First-principles data

At the LAK level, InAlAsP [Pmm2, no. 25] ([100] axis strained by +2%, remaining dimensions unchanged) shows a calculated smallest direct gap of 1.777 eV.
At the B3LYP level, cubic SrTiO₃ [Pm3̄m, no. 221] shows a calculated smallest direct gap of 3.838 eV. As measured, SrTiO3 (Pm-3m) has a smallest direct gap of 3.75 eV (cubic perovskite, Γ-Γ).
At the HSE06@PBE level, Zn₃TeO₆ [R3, no. 146] shows a calculated smallest direct gap of 3.097 eV.
According to RPBE, a sheet of SnPt3S2Se6 (+0.8% uniaxial strain along a shortest lattice vector) has a calculated smallest direct gap of 1.253 eV.
According to HSE06@PBE, PbCa₃O₄ [C2/m, no. 12] has a calculated smallest direct gap of 3.612 eV.
At the HSEsol level, PbS [Cmcm] shows a calculated smallest direct gap of 1.556 eV. Experiment gives PbS (rocksalt, Fm-3m) a smallest direct gap of 0.41 eV (300 K, direct).
According to DFT-r2SCAN, Ba₂SrTi₃O₉ [P4/mmm, no. 123] has a calculated smallest direct gap of 2.410 eV.
According to HSE06@PBE, Ga₂AlP₂As [P3m1, no. 156] (uniaxial strain ε = +1% along [11̄00]) has a calculated smallest direct gap of 2.245 eV.
At the HSE06@PBE level, 1T-HfSe₂ shows a calculated smallest direct gap of 2.275 eV. In the lab, it shows a smallest direct gap of 2.02 eV (1T, reflectivity).
According to PBE0@PBE, ZrGeSi₂O₈ [P3, no. 143] (P = 8 GPa) has a calculated smallest direct gap of 7.414 eV.
According to DFT-PBEsol, Cs₃LuI₃Br₃ [R3m, no. 160] (P = 1 GPa) has a calculated smallest direct gap of 3.724 eV.
According to vdW-DF-cx, MgCd₂S₂Se [P3m1, no. 156] has a calculated smallest direct gap of 1.514 eV.
At the PW91 level, wurtzite SiGe [P6₃mc, no. 186] shows a calculated smallest direct gap of 0.395 eV.
According to DFT-PBE, BaSrHf₂O₆ [P4/mmm, no. 123] has a calculated smallest direct gap of 4.048 eV.
According to DFT (LDA), ZnGeN₂ [P2₁/c, no. 14] (uniaxial strain ε = +2% along [100]) has a calculated smallest direct gap of 1.982 eV. Experimentally, ZnGeN2 (Pna21) has a band gap of 3.4 eV (vapor-liquid-solid grown, photoluminescence).
According to HSE06@PBE, HfZrSe4 [P21/m] (-1% uniaxial strain along [100]) has a calculated smallest direct gap of 1.564 eV.
At the DFT-HSE06 level, GeSc₂SeTe₃ [Imm2, no. 44] shows a calculated smallest direct gap of 0.932 eV.
At the HSE06@PBE level, MgZn₂Te₃ [P3m1, no. 156] shows a calculated smallest direct gap of 2.193 eV.
At the revPBE+D3(BJ) level, B4PN3 [P-43m] shows a calculated smallest direct gap of 1.762 eV.
According to HSE06@PBE, Ag₂ClBr [P4/mmm, no. 123] (remark: doubtful: the step to a band edge, which was taken from another method's bands, may not hold here) has a calculated smallest direct gap of 1.410 eV.
According to GW (G₀W₀@PBE), HfTi₃O₈ [P4̄2m, no. 111] has a calculated smallest direct gap of 4.095 eV.
According to TASK, CuAu-type InGaP₂ (uniaxial strain ε = -0.75% along [110]) has a calculated smallest direct gap of 2.123 eV. In the lab, unstrained Ga0.5In0.5P (alloy, F-43m) shows a band gap of 1.92 eV (298 K, totally disordered alloy, near 1:1 Ga:In).
At the RPBE level, zinc-blende ZnS [F-43m] shows a calculated smallest direct gap of 2.195 eV. Experiment gives it a band gap of 3.67 eV (cubic, 298 K).
At the HSEsol level, Zr₃TiS₅Se₃ [P3m1, no. 156] shows a calculated smallest direct gap of 1.005 eV.